* ordered Pd3Zn0.5Hg0.5 in P-6m2, no. 187: DFT (LDA) highest Γ-point phonon frequency of the simulation cell 226.3 cm^-1, ΔH_mix relative to Pd3Zn (P63/mmc) and Pd3Hg (P63/mmc) 19.56 meV per atom
* ordered Hf0.5Zr0.5O2 in I41/a, no. 88: DFT (PBEsol) atomic volume 11 A^3/atom
* K4SnTe4 in P-43m, no. 215: HSE06+D3(BJ) calculated widest DOS gap near the Fermi level EF 1.624 eV, calculated energy gap between occupied and unoccupied states 1.624 eV
* Sc4InGaN6 in C2/m, neutral Sc vacancy (site 2 of 2), 24-atom cell: DFT (PBE) mean outward NN displacement Δr around the defect 0.112 Å, largest host-atom relaxation distance 0.143 Å
* L11 PtCu in R-3m, no. 166, neutral platinum antisite on the copper site (Pt_{Cu}), calculated in a cell of 32 atoms: DFT (PBE) mean outward NN displacement Δr around the defect 0.025 Å, largest host-atom relaxation distance 0.053 Å
* ordered MoGe0.5Si1.5 in Amm2, no. 38: DFT (r2SCAN) (remark: doubtful) density of electronic states g(E) within roughly 0.2 eV on either side of the Fermi level 0.074 states/eV per atom
* WMo3O12 in Pm, P substituting for O (site 4 of 12), 2.08% P: HSE06@PBE (remark: doubtful) calculated widest DOS gap near the Fermi level EF 1.233 eV
* YZnSiN3 in Cc: DFT (r2SCAN) average nearest-neighbor distance around Y (CN = 5) 2.385 Å
* α-lithium metaborate, (010) face, 6.6 Å thick film: HSE06@PBE calculated bandgap energy 6.9 eV; vs experiment: bulk LiBO2 (P21/c): optical gap = 7.56 eV (vacuum-UV transmission cutoff)
* stibnite diantimony trisulfide in Pnma, no. 62, two-dimensional (2D) nanosheet, 1L: r2SCAN+D3(BJ) calculated bandgap energy 1.6 eV; vs experiment: bulk Sb2S3 (Pnma): band gap = 1.62 eV
* GeSi5 in Cmc21, no. 36, neutral silicon antisite on the germanium site (Si_{Ge}), 36-atom simulation cell, Ge-rich chemical potentials: DFT (r2SCAN) energy of formation -0.2 eV
* Li2AgCd, slab model of the (110) surface, ~9 Å thick: DFT (PBE) density of electronic states g(E) within roughly 0.2 eV on either side of the Fermi level 0.535 states/eV per atom
* Cs2MnS2 in Ibam, no. 72: PBEsol+U largest local magnetic moment (spin contribution) 4.311 μ_B
* TiWAl3Sn in Fdd2, no. 43: revTPSS (remark: doubtful: it includes the strain energy of another functional's geometry) ΔH_mix relative to TiWSn4 (Fdd2) and TiWAl4 (Fdd2) 46.46 meV per atom
* NbWGe2Si2 in Cm: rev-vdW-DF2 (remark: doubtful: it includes the strain energy of another functional's geometry) enthalpy of formation -0.2 eV atom⁻¹
* CrCo3Si4 in R3, neutral Co vacancy, 32-atom cell, from the pure elements: MACE-MPA-0 (machine-learned potential) energy of formation 1.7 eV
* ZnGeN2 in R3m, (11-20) surface, 8.0 Å film: DFT (LDA) (remark: doubtful: it includes the strain energy of another functional's geometry) surface energy σ 1.6 J/m2
* ordered Mg0.5Zn0.5O in C2/m, no. 12, neutral vacancy on the magnesium sublattice (V_{Mg}), pure-element reservoirs, 48-atom supercell: DFT (r2SCAN) (remark: doubtful) energy of formation 7.8 eV
* Ba3HfTi2O9 in Pmm2, no. 25, oxygen-site chlorine (Cl_{O}) (site 5 of 6), 1 in every 18 substituted: DFT (r2SCAN) (remark: doubtful) substitutional energy 4.4 eV
* GaAl5As6 in P3m1, no. 156: RPBE calculated widest DOS gap near the Fermi level EF 1.308 eV, calculated energy gap between occupied and unoccupied states 1.308 eV
* villiaumite (sodium fluoride), (001) face, 4.7 Å thick film: DFT (PBEsol) valence band maximum below the vacuum level 6.8 eV
* Ge3Bi2Te6 in Cm, no. 8, germanium-site indium (In_{Ge}) (site 2 of 3), 1 in every 9 substituted: rVV10 substitutional energy -0.3 eV
* RbKSn2O3 in R-3m, no. 166, neutral vacancy on the rubidium sublattice (V_{Rb}), (0001) biaxial strain ε = +1% (indexed on the ordered crystal's axes), 28 atoms per cell, elemental reference states: MACE-MPA-0 (machine-learned potential) energy of formation 1.7 eV
* Li4BaN2 in I41/amd, no. 141, (110) face, 6.8 Å thick film: DFT (PBE) (remark: doubtful: it includes the strain energy of another functional's geometry) surface energy σ 1.0 J/m2
* ordered In0.75Al0.25As in R3m, no. 160, neutral vacancy on the indium sublattice (V_{In}) (site 3 of 3), pure-element reservoirs, 32-atom supercell: MACE-MPA-0 (machine-learned potential) energy of formation 1.9 eV
* GeSi2 in P-3m1, no. 164, germanium-site bismuth (Bi_{Ge}), biaxial ε∥ = +1% in (0001) ({111} in cubic indices), 1/8 substitution: DFT (r2SCAN) (remark: doubtful: it includes the strain energy of another functional's geometry) substitutional energy 1.8 eV
* Ga2AlAs3 in Imm2: HSE06@PBE calculated smallest direct gap 1.712 eV
* TaW6 in C2/m, no. 12: DFT (PBEsol) bulk modulus B0 307 GPa
* orthorhombic calcium dihydride: hybrid DFT (HSE06) calculated smallest direct gap 4.946 eV
* InScO3 in R3c, (11-20) surface, 10.9 Å film: hybrid DFT (HSE06) calculated smallest direct gap 3.326 eV
* MgScAlO4 in R3m, no. 160, neutral vacancy on the oxygen sublattice (V_{O}) (next to 1 Mg and 3 Sc), pure-element reservoirs, 28-atom supercell: SevenNet-l3i5 (machine-learned potential) energy of formation 7.3 eV
* InAl2AsSb2 in I-4m2, no. 119, (100) face, 8.6 Å thick film: LAK calculated smallest direct gap 1.186 eV